Simulation summary

DFT (PBEsol) predicts that monoclinic Ga2InN6Sc3 (#8) (+0.75% equibiaxial strain in (001)) has a computed band gap of 1.34 eV. MS2 gives tetragonal Al2BiSe4 (#126) a computed band gap of 2.51 eV. PBE0@PBE predicts that trigonal ordered InSe0.5S0.5 (#156) (pressurized to 3 GPa) has a computed band gap of 1.98 eV. DFT (PBEsol) gives tetragonal Ba2O6SnZr (#123) (-2% strain applied along the [110] axis) a computed band gap of 3.48 eV. In the lab, unstrained BaZr0.5Sn0.5O3 (alloy, Pm-3m) shows a band gap of 4.2 eV (UV-vis diffuse reflectance at room temperature). PBE0@PBE gives rhombohedral AgF2Li (#166) (-3% strain applied along the [1-100] axis) a computed band gap of 3.89 eV. DFT (r2SCAN) gives GeSi3 (Pmn21) a computed band gap of 0.74 eV. HSE06@PBE gives Janus SnSSe (P3m1) a computed band gap of 1.43 eV. Measurements on SnSSe (alloy, P-3m1) find a band gap of 1.59 eV (nanostructure, diffuse reflectance). hybrid DFT (HSE06) gives orthorhombic LaScO3 (Pnma) (-1.5% uniaxial strain along [001]) a computed band gap of 5.95 eV. Experimentally, unstrained LaScO3 (Pnma) has a band gap of 6.0 eV (onset of optical conductivity). LDA (VWN) predicts that monoclinic CuNiS2Se2 (#10) (+1.5% strain applied along the [001] axis) has a computed band gap of 0.00 eV. HSE06@PBE gives Ca4CTeI2 (C2/m) a computed band gap of 1.78 eV. hybrid DFT (HSE06) gives TlBiMo2O6 (Pmm2) a computed band gap of 0.00 eV. HSE06@PBE predicts that monoclinic ordered GeS0.5Se0.25Te0.25 (#6) (+2% equibiaxial strain in (001)) has a computed band gap of 1.28 eV. DFT (PBEsol) predicts that HfNbCN (R3m) (+3% biaxial strain in the (0001) plane) has a computed band gap of 0.00 eV. PBE+D3(BJ) predicts that orthorhombic ordered Zn0.75Hg0.25S0.5Se0.5 (#25) has a computed band gap of 0.56 eV. GFN1-xTB (tight binding) gives gamma-silicon nitride (#227) (+1% equibiaxial strain in (001)) a computed band gap of 4.36 eV. In the lab, unstrained Si3N4 (cubic spinel, Fd-3m) shows a band gap of 4.8 eV (powder, soft X-ray absorption and emission spectroscopy). r2SCAN+rVV10 predicts that rhombohedral NbPScSe2 (#160) has a computed band gap of 0.00 eV. HSE06@PBE predicts that trigonal Al3AsPSb (#156) (-1.5% equibiaxial strain in (0001)) has a computed band gap of 0.90 eV. DFT (PBE) predicts that half-Heusler NiSiTi has a computed band gap of 0.73 eV. DFT (PBEsol) gives a sheet of BiGeInSe4 a computed band gap of 0.16 eV. DFT (PBE) predicts that Sn6SiO8 (P63mc) (-1% uniaxial strain along [0001]) has a computed band gap of 1.88 eV. DFT (PBE) predicts that tetragonal ordered Hf0.25Ti0.25Zr0.5O2 (#121) has a computed band gap of 3.38 eV. DFT (PBEsol) gives trigonal ordered MoS1.5Te0.5 (#156) (-1.5% strain applied along the [0001] axis) a computed band gap of 0.18 eV. DFT (r2SCAN) gives SnCd2Se2Te (P3m1) (at 3 GPa) a computed band gap of 0.00 eV. HSEsol predicts that SiO2 (Ima2) (-1% biaxial strain in the (001) plane) has a computed band gap of 7.47 eV. In the lab, unstrained SiO2 (phase not stated) shows a band gap of 9.0 eV (indirect).